Calculated properties

Task: estimate the optB88-vdW result for SnAsS3 in No. 148.
Answer: hole effective mass m_h* harmonically averaged over directions 0.713 m₀, arithmetic mean of the Voigt and Reuss shear moduli 7.61 GPa, VRH Young's modulus 20.78 GPa, c11 46.04 GPa, c12 32.28 GPa and c13 15.68 GPa

Q: What does PET-MAD-S 1.6 (machine-learned potential) give for Sc3Al2N5 in C2/m?
A: The atomic volume is 10.1 Å³ per atom.

Task: estimate the HSE06 result for RuTi2 in No. 164.
Answer: calculated bandgap 0.00 eV

Q: What does PBEsol+D3(BJ) give for Ga2AlIn2P4As in No. 8 (remark: doubtful: it includes the strain energy of another functional's geometry)?
A: The ΔH_mix relative to In2Al3P4As (Imm2) and In2Ga3P4As (Imm2) is -1.433 meV atom⁻¹.

In the lab, Cu2CdGeSe4 (I-42m) shows a density of 5.45 g/cm³ (α, stannite type) and a = 5.748, c = 11.053 Å (tetragonal stannite, diffraction).
Task: estimate the r2SCAN result for stannite copper cadmium germanium selenide.
Answer: crystal density 5.645 g/cm3, mean nearest-neighbour (NN) spacing 2.440 Å, length of lattice vector a 5.774 Å, unit-cell edge length c 11.08 Å and average distance from the Ge site to its 4 nearest neighbors 2.407 Å

Q: What does PBEsol give for ordered Mg0.5Cd0.5S in No. 160 (+0.5% uniaxial strain along [0001])?
A: The strain energy E_s is 0.092 meV atom⁻¹ and the uniaxial stress (tension positive) is 0.339 GPa.

Q: What does r2SCAN give for TaSb4 in No. 15?
A: The D(E) averaged from about 0.2 eV below to about 0.2 eV above E_F is 0.436 states/eV per atom.

Measurements on BeTe (zincblende, F-43m) find a density of 5.09 g/cm³ (calculated (X-ray) density).
Task: estimate the r2SCAN result for BeTe in P42/mnm.
Answer: crystal density 4.774 g/cm3, mean nearest-neighbour (NN) spacing 2.428 Å, length of lattice vector a 6.883 Å, unit-cell edge length c 4.013 Å and average nearest-neighbor distance around Te (CN = 4) 2.453 Å

Task: estimate the PBEsol result for ZrCdN2 in No. 166.
Answer: c33 278.1 GPa, c44 24.66 GPa and Poisson's ratio (Voigt–Reuss–Hill average) 0.347

Task: estimate the PET-OMat-S (machine-learned potential) result for Au4Ta in No. 87.
Answer: E_form -0.01 eV atom⁻¹

Task: estimate the r2SCAN result for AlNi2Zr2Sb in No. 122.
Answer: ω_max(Γ) of the simulation cell 328.5 cm^-1

Task: estimate the GFN1-xTB (tight binding) result for ordered Ge0.25Si0.75 in No. 63 (-2.25% biaxial strain in the (001) plane).
Answer: atomic volume 21.9 Å³ per atom

Task: estimate the r2SCAN result for ScLu2YO6 in No. 1 (remark: doubtful).
Answer: hole effective mass m_h* harmonically averaged over directions 1.724 m₀

Q: What does PBEsol give for BaSiCl4F2 in I4/mmm?
A: The mean high-frequency relative permittivity is 2.440, the n_avg (long-wavelength limit, mean over directions) is 1.562 and the signed birefringence (n_ε − n_ω) is -0.176.

Q: What does PBEsol give for W4La2SiGe3C2 in No. 107?
A: The calculated bandgap is 0.00 eV.

Q: What does MACE-MPA-0 (machine-learned potential) give for GaInCu2Te4 in No. 82 (+2.25% biaxial strain in the (110) plane) (remark: without LO-TO splitting)?
A: The top zone-centre optical mode is 172 cm^-1.